Computed values

Crystal, Space group, System, experiment, Functional, Remark, Result
MgYIn2O, "P4/mmm, tetragonal", -, -, HSE06 hybrid DFT, -, calculated band gap 0.0 eV
WPtRu, P4/nmm, -, -, r2SCAN meta-GGA, -, formation energy -0.1 eV/atom
BaMg2AgZn, "I4mm, tetragonal", -, -, DFT (PBEsol), -, lowest optical phonon at the zone centre (negative if imaginary) 84.37 cm⁻¹
Co5Pt, "Cmmm, orthorhombic", -, -, PBEsol+SOC, -, "density of states within about 0.2 eV of the Fermi level 1.130 states/eV per atom; largest spin moment on one atom 1.661 μB; largest orbital moment on one atom, in size 0.069 μB"
V3CoIr2, "C2/m, monoclinic", -, -, DFT (PBEsol), -, volume 13 Å³/atom
AuSnAs, "P3m1, trigonal", -, -, r2SCAN meta-GGA, -, lattice constant a 3.923 Å; lattice constant c 4.896 Å; density 9.938 g/cm³; mean distance to the nearest neighbour 2.724 Å
Na3PO4, "I-42m, tetragonal", -, -, SCAN+rVV10, -, volume 13 Å³/atom
NbRuSi, P-6m2, -, -, rev-vdW-DF2, -, density of states within about 0.2 eV of the Fermi level 0.535 states/eV per atom; mean Fermi velocity 5.305 10⁵ m/s
ordered Mg0.75Hg0.25O, "R-3m, rhombohedral", -, -, DFT (PBEsol), -, calculated smallest direct gap 1.252 eV
RhGaBr6, "C2, monoclinic", -, -, r2SCAN+D3(BJ), without LO-TO splitting, highest zone-center phonon 264 cm-1
GaBNP, "P3m1, trigonal", -, -, rev-vdW-DF2, -, volume 12 Å³/atom
CaAg2AlS4, "I-42m, tetragonal", -, -, DFT (PBEsol), -, calculated band gap 0.0 eV
zinc-blende BeO, -, -3% (001) biaxial strain, unstrained BeO (P63mc): static permittivity = 6.8 (ceramic), DFT (PBEsol), -, static dielectric constant 7
HgNO2, "P21/c, monoclinic", -, -, r2SCAN+D3(BJ), -, calculated band gap 2.3 eV
Föppl-structure LiO, -, +1% (11-20) biaxial strain, "unstrained LiO (P63/mmc): highest zone-centre phonon = 790 cm⁻¹ (powder, Raman)", DFT (PBEsol), without LO-TO splitting, highest zone-center phonon 820 cm-1
SrMgC2O6, R-3, -, -, HSEsol, -, calculated smallest direct gap 7.243 eV
SrBiS2Cl, "C2/m, monoclinic", -, -, DFT (PBEsol), -, electron effective mass 0.35 m_e
ordered BaS0.5Te0.5, "R3m, rhombohedral", -, -, DFT (PBEsol), -, volume 37 Å³/atom
KRb3Pd2H4, Amm2, -0.8% uniaxial strain along [010], -, DFT (PBEsol), -, "energy relative to the unstrained cell 0.158 meV/atom; uniaxial stress, positive in tension -0.289 GPa"
ScNbO4, "I41/a, tetragonal", -, -, MACE-MPA-0 (machine-learned potential), without LO-TO splitting, highest zone-center phonon 758 cm-1
ZnInAlTe4, "I-4, tetragonal", -, -, DFT (PBEsol), -, elastic constant C13 24.62 GPa; elastic constant C33 45.54 GPa; elastic constant C44 25.75 GPa; Poisson's ratio (Hill average) 0.255; longitudinal speed of sound in a polycrystal 3.181 km/s; transverse speed of sound in a polycrystal 1.825 km/s
HfVN2, "I41/amd, tetragonal", -, -, r2SCAN meta-GGA, not the ground state, density of states within about 0.2 eV of the Fermi level 0.628 states/eV per atom; spin polarisation near the Fermi level 70.69 %; largest spin moment on one atom 1.854 μB
LaNbO4, I41/a, -, LaNbO4 (C2/c): volume = 13.85 Å³/atom (diffraction), HSE06 hybrid DFT, -, volume 14 Å³/atom
hexagonal ZrO, "P-62m, hexagonal", "+1.6% strain along [1-100], no Poisson relaxation", -, HSE06 hybrid DFT, without LO-TO splitting, highest zone-center phonon 518 cm-1
BeTe, F-43m, -, -, r2SCAN+D3(BJ)-ATM, -, static dielectric constant 8
Sc2NbZn, "P4/mmm, tetragonal", in the unit cell of Sc2ZrZn, -, DFT (PBEsol), without LO-TO splitting, highest zone-center phonon 204 cm-1
BaSWO6, "P3, trigonal", -, -, DD-r2SCANH, -, calculated smallest direct gap 6.125 eV
BaSrCu2Cr2As4, "C222, orthorhombic", -, -, DFT (PBEsol), -, energy of mixing from BaCuCrAs2 and SrCuCrAs2 in the I-4m2 structure 4.811 meV/atom; Poisson's ratio (Hill average) 0.302; longitudinal speed of sound in a polycrystal 4.058 km/s; transverse speed of sound in a polycrystal 2.160 km/s; elastic Debye temperature 263.8 K
Ti2AgNiAl2, "P-6m2, hexagonal", -, -, EAM (force field), -, elastic constant C44 12.24 GPa; Poisson's ratio (Hill average) 0.379; longitudinal speed of sound in a polycrystal 4.658 km/s; transverse speed of sound in a polycrystal 2.054 km/s; elastic Debye temperature 269.0 K
Ti3Mo3AgAl, R3, -, -, PET-MAD-S 1.6 (machine-learned potential), -, elastic constant C44 75.09 GPa; Poisson's ratio (Hill average) 0.302; longitudinal speed of sound in a polycrystal 5.792 km/s; transverse speed of sound in a polycrystal 3.082 km/s; elastic Debye temperature 409.1 K
Ba2ScAuO4, "P4/mmm, tetragonal", -, -, DFT (PBEsol), -, static dielectric constant 21
Zr2VB4, "Immm, orthorhombic", -, -, DFT (PBEsol), without LO-TO splitting, highest zone-center phonon 888 cm-1